BN (Fmm2)
functional: vdW-DF3-opt2
volume: 8.9 Å³ per atom
measured: BN (F-43m): volume = 5.91 Å³/atom (diffraction)

PbSnGe7Si (Cm, no. 8)
functional: BEEF-vdW
volume: 26.9 Å³ per atom

TeO2 (Fdd2, no. 43), under 5 GPa pressure
functional: PET-OMAD-S (machine-learned potential)
remark: doubtful: it relaxed to a cell whose proportions differ from the given one's by over 8%
volume: 13.8 Å³ per atom
measured: TeO2 (P41212) at ambient pressure: volume = 14.66 Å³/atom (diffraction)

ScCu2CrN (P4/mmm, no. 123)
functional: GAM
remark: doubtful
volume: 14.2 Å³ per atom

LaKSeTe (R3m, no. 160)
functional: HSE06
volume: 35.7 Å³ per atom

CSi3 (P-4m2)
functional: PBEsol
volume: 14.5 Å³ per atom

CaPdAlSi2 (I-4m2), +3.6% biaxial strain in the (100) plane
functional: optB88-vdW
volume: 18.6 Å³ per atom

Cu2LaMg (Fm-3m, no. 225), biaxial ε∥ = +3.6%, (111) plane
functional: PBEsol
volume: 20.4 Å³ per atom

Lu (P63/mmc), +3% biaxial strain in the (11-20) plane
functional: PBEsol
volume: 28.8 Å³ per atom
measured: unstrained Lu (P63/mmc): volume = 29.50 Å³/atom (diffraction)

Pt2Zr2Ca (I4/mmm, no. 139)
functional: LDA
volume: 22.0 Å³ per atom

Al2ZrZn3Ir6 (Immm, no. 71)
functional: PBEsol
volume: 14.0 Å³ per atom

SrC2 (P42/mnm, no. 136)
functional: r2SCAN+rVV10
volume: 20.3 Å³ per atom
measured: SrC2 (I4/mmm): volume = 19.09 Å³/atom (diffraction)

InGeSb (P213, no. 198)
functional: HSE06
volume: 27.0 Å³ per atom

Ga3Al2N4P (Cm), +2% biaxial strain in the (010) plane
functional: r²SCAN
volume: 12.8 Å³ per atom

Al4V2Sc (I4/mmm, no. 139)
functional: MS2
volume: 15.9 Å³ per atom

WZrTa2C2 (P3m1, no. 156)
functional: MS-B86bl
volume: 14.1 Å³ per atom

V3N (P6322, no. 182)
functional: LDA
volume: 11.0 Å³ per atom

PdV2BaO8 (P-3, no. 147), biaxial ε∥ = +2%, (11-20) plane
functional: r²SCAN
volume: 14.6 Å³ per atom

InSc2Y2N5 (Immm, no. 71)
functional: PBEsol
volume: 12.8 Å³ per atom

Sc2O2S (P-3m1, no. 164)
functional: PBEsol
volume: 13.2 Å³ per atom
measured: Sc2O2S (P63/mmc): volume = 13.43 Å³/atom (diffraction)

Pb6SSe5 (C2/m, no. 12), biaxial ε∥ = -1%, (100) plane
functional: r²SCAN
volume: 28.7 Å³ per atom

Pt2YLa (Amm2, no. 38)
functional: HSE06
volume: 23.7 Å³ per atom

Sn2Mn (I4/mcm, no. 140)
functional: HSE06
volume: 22.7 Å³ per atom
measured: volume = 19.94 Å³/atom (157 K, diffraction)

ordered In1.5Al0.5S3 (R3, no. 146)
functional: PBEsol+D3
volume: 20.2 Å³ per atom

W2NiSi (P4/mmm)
functional: r²SCAN
volume: 13.7 Å³ per atom

Ni5Fe4 (I4/mmm, no. 139)
functional: MACE-MPA-0 (machine-learned potential)
volume: 11.4 Å³ per atom

GaIn2Co3Sc6 (Cmmm, no. 65)
functional: PBEsol
volume: 17.6 Å³ per atom

FeRuBaS6 (P-6m2, no. 187)
functional: LDA
volume: 21.0 Å³ per atom

CdAl2Pd9 (P-3m1, no. 164)
functional: PBEsol
volume: 14.7 Å³ per atom

InPdRuMg (F-43m, no. 216), biaxial ε∥ = -0.8%, (111) plane
functional: HSE06
volume: 15.7 Å³ per atom

BaFCl (P4/nmm, no. 129)
functional: PBEsol+U
volume: 22.5 Å³ per atom
measured: volume = 23.25 Å³/atom (diffraction)

TaCa2RbO5 (Immm, no. 71)
functional: PET-OMat-S (machine-learned potential)
volume: 15.0 Å³ per atom